Simulation summary

crystal  space group  system  functional  result  expt.
Ca3Na2Sb4  P2_1, #4  -  r2SCAN+rVV10  E_form -0.9 eV atom⁻¹  -
Pt2RbTe2  I4/mmm, #139  spin-paired calculation  DFT-r2SCAN  E_form -0.4 eV atom⁻¹  -
Li2VSiO5  P4/nmm  -  DFT-PBE  cell volume per atom 10 Å3/atom  volume 9.98 Å³/atom (293 K, diffraction)
Cs2KFeF6  Fm-3m  element: Fe  r2SCAN+U+V  mean Hubbard parameter U from r2SCAN linear-response calculations 4.05 eV; mean linear-response V (metal–ligand, r2SCAN) 1.86 eV  -